Simulation summary

Heusler MnRu2Si
functional: PBE
magnetization M: 0.75 μ_B/atom

zinc-blende SiGe in F-43m, at 6 GPa
functional: Tersoff (force field)
remark: without LO-TO splitting
top zone-centre optical mode: 483 cm-1
lab value: Si0.5Ge0.5 (diamond-type random alloy, Fd-3m): highest zone-centre phonon = 490 cm⁻¹ (film, 300 K, Raman scattering)

WSTe in P63mc
functional: PBEsol
theoretical VBM–CBM gap: 0.46 eV

hexagonal ordered CuBr1.5I0.5 in No. 187
functional: LDA
ΔHf: -0.40 eV/atom

orthorhombic ordered CdSe0.5S0.5 in No. 31, +1% biaxial strain in the (001) plane
functional: PBE
remark: doubtful
low-frequency dielectric constant: 11.7

spinel CaS4Y2
functional: PBE
conduction-band effective mass: 0.54 m0

Nb4Zr2C3 in C2/m
functional: r2SCAN
average DOS within approximately ±0.2 eV of the Fermi level: 0.606 states/eV per atom

rocksalt silver fluoride in No. 225
functional: optB86b-vdW
mean Fermi velocity ⟨vF⟩: 2.073 10⁵ m/s

tetragonal germanium in No. 139, started as I4/mmm
functional: PBE
average DOS within approximately ±0.4 eV of the Fermi level: 0.446 states/eV per atom

orthorhombic CoCu in No. 25, +1.5% biaxial strain in the (001) plane
functional: PBEsol
a-axis lattice constant: 2.510 Å
lattice parameter b: 3.605 Å
length of lattice vector c: 7.386 Å
density: 9.130 g cm⁻³
average nearest-neighbour interatomic distance: 2.427 Å
minimum first-shell distance around Cu: 2.410 Å

WAlB3 in Cm
functional: r2SCAN
average DOS within approximately ±0.2 eV of the Fermi level: 0.085 states/eV per atom

WMoS3Se in Cm
functional: PBE+D3(BJ)
V/N: 17.9 Å3/atom

orthorhombic OsPt2 in No. 71
functional: r2SCAN
remark: doubtful: it includes the strain energy of another functional's geometry
ΔHf: 0.16 eV/atom

rhombohedral BiO3Ru in No. 161, +0.5% biaxial strain in the (0001) plane
functional: PBE
average DOS within approximately ±0.2 eV of the Fermi level: 0.693 states/eV per atom
E(ε) − E(0): 0.543 meV/atom
average in-plane stress (σxx + σyy)/2 (tensile > 0): 1.577 GPa

CrSbS3, sheet, -2.4% biaxial strain in its plane
functional: PBEsol
magnetization M: 0.60 μ_B/atom

tetragonal ordered HgS0.6Se0.4 in No. 119, on the lattice of Cd5S3Se2
functional: HSE06
theoretical minimum direct band gap: 0.190 eV